At the r2SCAN level, BaPb₃S₄ (space group Cmmm) (-0.8% uniaxial strain along [010]) shows a calculated smallest direct gap of 1.162 eV.

At the AM05 level, CaCdAg₄S₄ (space group C2/m) shows a formation energy of -0.5 eV/atom.

As measured, SrPt2 (Fd-3m) has a = 7.777 Å (powder) and a density of 13.65 g/cm³ (Cu2Mg type (C15)). At the r2SCAN level, cubic Laves phase SrPt₂ shows a lattice constant a of 7.827 Å, a density of 13.23 g/cm³ and a mean distance to the nearest neighbour of 2.927 Å.

At the r2SCAN level, ordered Ga₀.₅Al₀.₅P (space group Pmn2₁) shows a formation energy of -0.6 eV/atom.

At the r2SCAN level, RbPtO₆Cl (space group P312) (-0.5% uniaxial strain along [0001]) shows a lowest optical phonon at the zone centre (negative if imaginary) of 68.56 cm⁻¹, a mean electronic relative permittivity of 4.251, a long-wavelength refractive index (mean over directions) of 2.062 and a birefringence (extraordinary less ordinary index) of -0.671.

According to r2SCAN, PtN₂ (space group Pa3̄) (-1.5% uniaxial strain along [001]) has a volume of 9 Å³/atom.

According to PET-OMat-S (machine-learned potential), Ge2Sn7C (space group R3m) has a lowest optical phonon at the zone centre (negative if imaginary) of 26.33 cm⁻¹.

At the PBEsol level, Ti₄ZrCu (space group P4/mmm) shows a volume of 17 Å³/atom.

At the r2SCAN+D3(BJ) level, SnTe₂ (space group R3̄m) shows a volume of 31 Å³/atom.

At the r2SCAN level, tetragonal MoB (remark: without LO-TO splitting) shows a highest zone-center phonon frequency of 667 cm-1.

In experiments on unstrained InSe (R3m), the thermal conductivity is 0.76 W/(m K) (along c, 295 K, time-domain thermoreflectance) and the thermal conductivity is 8.5 W/(m K) (in the basal plane, 295 K, beam-offset time-domain thermoreflectance). At the rev-vdW-DF2 level, epsilon-InSe (space group P-6m2) (-1.2% biaxial strain in the (0001) plane) shows a lowest optical phonon at the zone centre (negative if imaginary) of 13.07 cm⁻¹, a mean lattice thermal conductivity at 300 K of 6.508 W/(m K), a lattice thermal conductivity across the c axis at 300 K of 9.071 W/(m K) and a mean lattice thermal conductivity at 300 K with a single isotope of each element of 6.624 W/(m K).

At the PBEsol level, NbTa₂C₂ (space group R3̄m) shows an elastic constant C33 of 508.6 GPa, an elastic constant C44 of 165.5 GPa, a Poisson's ratio (Hill average) of 0.245, a longitudinal speed of sound in a polycrystal of 6.358 km/s, a transverse speed of sound in a polycrystal of 3.693 km/s and an elastic Debye temperature of 524.5 K.

At the r2SCAN level, Na₂YAsO₄ (space group P2/m) shows a density of 4.396 g/cm³, a mean distance to the nearest neighbour of 2.276 Å, a lattice constant a of 5.694 Å, a lattice constant b of 3.321 Å, a lattice constant c of 5.786 Å and a β of the conventional cell of 109.0 °.

According to DD-r2SCANH, Cs₃Ag₂Cl₂Br₃ (space group I4/mmm) has a calculated band gap of 5.4 eV.

At the PBEsol level, Co₂NiAl₃ (space group C2/m) (-4.5% biaxial strain in the (001) plane) shows a volume of 11 Å³/atom.

According to HISS, Na₂MgTiTe₄ (space group P2/m) has a volume of 28 Å³/atom.

According to optB88-vdW, WC-type NbN (space group P6̄m2) (+1.2% shear strain between [11-20] and [0001]) has a density of states within about 0.2 eV of the Fermi level of 0.128 states/eV per atom, an energy relative to the unstrained cell of 1.035 meV/atom and a shear stress of 2.488 GPa.

According to LDA, Ba₃Sn₂PbO₉ (space group P3̄m1) has a density of states within about 0.4 eV of the Fermi level of 0.288 states/eV per atom.

According to PET-OMat-S (machine-learned potential), D019 Mn₃Ge (+2.4% biaxial strain in the (0001) plane) has a volume of 12 Å³/atom.

At the PBEsol level, Cu2MgSiTe4 (space group I-42m) (remark: doubtful) shows a mean electronic relative permittivity of 11.24, a mean lattice thermal conductivity at 300 K of 5.399 W/(m K), a lattice thermal conductivity across the c axis at 300 K of 5.762 W/(m K), a lattice thermal conductivity along the c axis at 300 K of 4.674 W/(m K), a mean lattice thermal conductivity at 300 K with a single isotope of each element of 5.507 W/(m K) and a long-wavelength refractive index (mean over directions) of 3.353.

At the HSE06 level, Mg₂Rh (space group C2/c) shows a bulk modulus of 89 GPa.

According to HSE06, Y₃Ag₃ZrTe₈ (space group R3̄m) (remark: doubtful: it includes the strain energy of another functional's geometry) has a formation energy of -1.1 eV/atom.

According to RS-DDH, ordered Al₀.₅Sc₀.₅N (space group C2/m) (-1.5% biaxial strain in the (100) plane) has a calculated smallest direct gap of 2.272 eV.

According to rVV10, NbW₃S₈ (space group C2/m) (remark: doubtful: the cell and its end members may not have kept one structure) has an energy of mixing from NbS2 and WS2 in the P-3m1 structure of -3.571 meV/atom.